First-principles data

CeNO₄ (Cmcm), ε_[100] = +1.5%, uniaxial by GGA-PBE => largest local magnetic moment (spin contribution) 0.557 Bohr magnetons, energy relative to the unstrained structure 0.454 meV atom⁻¹, applied uniaxial stress (σ > 0 for tension) 0.789 GPa
WMo₃ (Pmma) by EAM (force field) => G_H 131.8 GPa, VRH-averaged elastic modulus E 342.3 GPa
InGa₃Se₄ (P3m1), -2% equibiaxial strain in (0001) by revPBE+D3(BJ) => calculated bandgap 1.1 eV
SiGa (Fm-3m) by SCAN (remark: doubtful: it includes the strain energy of another functional's geometry) => total energy with respect to the I-4m2 structure 24.50 meV atom⁻¹
Sc₃Al₂InN₆ (C2/m) by HSE => calculated direct band gap 1.962 eV
RuCo₃NiSi₁₀ (Cm) by PET-OMat-S (machine-learned potential) (remark: without LO-TO splitting) => highest-frequency Γ mode without LO–TO splitting 403 cm-1
LaNbO4 (P-4m2) by GW (G0W0@PBE) => calculated direct band gap 2.938 eV; vs experiment: LaNbO4 (monoclinic fergusonite, C2/c): band gap = 4.35 eV (powder, UV-vis diffuse reflectance)
As2S3, sheet, +1% uniaxial strain in its plane, at right angles to a shortest lattice vector by HSE06@PBE => calculated bandgap 2.8 eV
Ba₂GaSbO₆ (P4/mmm) by r²SCAN => bulk modulus 147 GPa
YLiS₂O₈ (Amm2) by LDA => hole effective mass (harmonic mean over directions) 2.485 mₑ
RuAl (Pm-3m), lattice parameters set to NiAl values by GGA-PBEsol => DOS within ~0.2 eV of E_F 0.661 states/eV per atom, G_H 163.5 GPa, VRH-averaged elastic modulus E 425.2 GPa, C11 520.4 GPa, C12 271.2 GPa, C44 196.2 GPa; vs experiment: unstrained RuAl (Pm-3m): shear modulus = 106 GPa (polycrystal, experimental column of Table 8), Young's modulus = 267 GPa
Sc₄Mn₃Fe₅ (P6₃/mmc) by GGA-PBE => E_f -0.2 eV atom⁻¹
PdNi₃Ge₄ (Pm), ε_[100] = -3%, uniaxial by SevenNet-0 (machine-learned potential) => volume 14 Å3/atom
kesterite Cu₂ZnSnSe₄, +2.4% equibiaxial strain in (001) by GGA-PBEsol => energy relative to the unstrained structure 5.413 meV atom⁻¹, mean in-plane stress σ_∥ (positive = tensile) 1.618 GPa
Th2N2S (I4/mmm) by r²SCAN (remark: without LO-TO splitting) => highest-frequency Γ mode without LO–TO splitting 584 cm-1
In₂GeSiO₇ (Cm) by SevenNet-0 (machine-learned potential) => bulk modulus 134 GPa
NbCrSi (P-62m), +1.6% uniaxial strain along [11-20] by TPSS => volume 14 Å3/atom
wurtzite AlSb (P63mc) by revPBE+D3(BJ) => calculated bandgap 1.1 eV; vs experiment: AlSb (cubic, F-43m): band gap = 1.62 eV (298 K)
Sn₃SiGe₄ (Cm), -0.5% equibiaxial strain in (001) by MACE-MPA-0 (machine-learned potential) => energy relative to the unstrained structure 0.346 meV atom⁻¹, mean in-plane stress σ_∥ (positive = tensile) -0.411 GPa
Sc₄AlN₅ (R-3m) by rSCAN => calculated direct band gap 1.734 eV
NbOS (Cmmm), at 3 gigapascals by r²SCAN => DOS within ~0.2 eV of E_F 0.469 states/eV per atom
Sb₂Te₃ (R-3m) by LDA => bulk modulus 47 GPa; vs experiment: bulk modulus = 40 GPa (equation of state with B' = 4.0)
NbW₃S₇Se (Pm), ε_[010] = +0.75%, uniaxial by vdW-DF2 (remark: doubtful) => DOS within ~0.4 eV of E_F 0.235 states/eV per atom
Al₂GaAs₃ (I-4m2) by GGA-PBEsol => volume 23 Å3/atom